Simulation summary

Q: What does GFN1-xTB (tight binding) give for Al5NP3As (Imm2)?
A: The θD from the mean sound velocity is 441.7 K.

Task: estimate the GFN1-xTB (tight binding) result for Ge3Si2C (P3m1).
Answer: θD from the mean sound velocity 315.5 K

Task: estimate the DFT (LDA) result for NaZrS2 (R3m).
Answer: θD from the mean sound velocity 388.4 K

Q: What does DFT-PBE give for ScGa2Al3N6 (P3m1)?
A: The θD from the mean sound velocity is 673.3 K.

Task: estimate the DFT-PBE result for ordered Zr0.25Hf0.75O2 (C222).
Answer: θD from the mean sound velocity 351.0 K

Experiment gives InP (F-43m) a Debye temperature of 425 K (quoted as acoustic-phonon Debye temperature, approximate).
Q: What does DFT-r2SCAN give for wurtzite indium monophosphide?
A: The θD from the mean sound velocity is 303.1 K.

Experimentally, GaP (zincblende, F-43m) has a Debye temperature of 450 K.
Q: What does MACE-MPA-0 (machine-learned potential) give for rock-salt gallium monophosphide?
A: The θD from the mean sound velocity is 430.8 K.

Task: estimate the DFT-PBEsol result for Cd2Zn2S3Se (P3m1).
Answer: θD from the mean sound velocity 247.0 K

Experiment gives AlN (P63mc) a Debye temperature of 967 K (from elastic constants, from the measured elastic constants of Gerlich).
Task: estimate the revPBE+D3(BJ) result for wurtzite AlN (P63mc).
Answer: θD from the mean sound velocity 935.7 K

Task: estimate the DFT-PBE result for ScInS2Te (Imm2).
Answer: θD from the mean sound velocity 122.4 K

Q: What does DFT-PBEsol give for KGe2Br5 (I4/mcm)?
A: The θD from the mean sound velocity is 151.6 K.

Task: estimate the DFT-PBEsol result for Ba2LaTaO6 (C2/m).
Answer: θD from the mean sound velocity 329.6 K

Experiment gives Ni (Fm-3m) a Debye temperature of 450 K (face-centered cubic, calorimetric, low-temperature specific heat).
Task: estimate the DFT-PBEsol result for fcc nickel.
Answer: θD from the mean sound velocity 514.8 K

Task: estimate the DFT-PBE result for GaAlNP (Pmm2).
Answer: θD from the mean sound velocity 549.9 K

Q: What does DFT-PBEsol give for O3-lithium titanium disulfide?
A: The θD from the mean sound velocity is 513.9 K.

When Au (fcc, Fm-3m) is measured, the Debye temperature is 170 K (298 K).
Q: What does EAM (force field) give for hcp Au (P63/mmc)?
A: The θD from the mean sound velocity is 162.0 K.

Task: estimate the PET-OMat-S+D3(BJ) (machine-learned potential) result for In3AlSb2P2 (Amm2).
Answer: θD from the mean sound velocity 247.9 K

Task: estimate the DFT-r2SCAN result for InBPSb (R3m).
Answer: θD from the mean sound velocity 360.7 K

In the lab, Zr (P63/mmc) shows a Debye temperature of 290 K (compiled low-temperature limit).
Task: estimate the DFT-r2SCAN result for hexagonal close-packed zirconium.
Answer: θD from the mean sound velocity 291.1 K

Task: estimate the DFT-PBE result for ordered Ga0.75Al0.25P (P-4m2).
Answer: θD from the mean sound velocity 449.0 K

In experiments on LiBr (Fm-3m), the Debye temperature is 248 K (from elastic constants).
Task: estimate the DFT-PBE result for rock-salt lithium bromide (Fm-3m).
Answer: θD from the mean sound velocity 276.7 K

Task: estimate the EAM (force field) result for ZrAg (R-3m).
Answer: θD from the mean sound velocity 228.3 K

Task: estimate the DFT-r2SCAN result for RhAl (P3m1).
Answer: θD from the mean sound velocity 414.9 K

Task: estimate the SevenNet-0 (machine-learned potential) result for Zr2N2O (I4/mmm).
Answer: θD from the mean sound velocity 330.6 K

Q: What does SevenNet-l3i5 (machine-learned potential) give for TaAs (P63/mmc)?
A: The θD from the mean sound velocity is 324.0 K.

Q: What does PET-OMat-S (machine-learned potential) give for ordered In0.75Ga0.25N (Amm2)?
A: The θD from the mean sound velocity is 420.7 K.

Q: What does DFT-PBE give for Sn3SiO8 (R-3)?
A: The θD from the mean sound velocity is 604.8 K.

Q: What does DFT-PBE give for Ga3NAs2 (P3m1)?
A: The θD from the mean sound velocity is 315.2 K.

Q: What does DFT-PBEsol give for chromium monoselenide (CrSe) (Fm-3m) (pressure: 3 GPa)?
A: The θD from the mean sound velocity is 343.1 K.

Q: What does DFT (LDA) give for SnSi5 (I-4m2)?
A: The θD from the mean sound velocity is 486.8 K.

Q: What does DFT-PBEsol give for Ba2PbTi3O9 (P-3m1)?
A: The θD from the mean sound velocity is 569.5 K.

Q: What does PET-MAD-S 1.6 (machine-learned potential) give for In4PAs2Sb (Pm)?
A: The θD from the mean sound velocity is 225.2 K.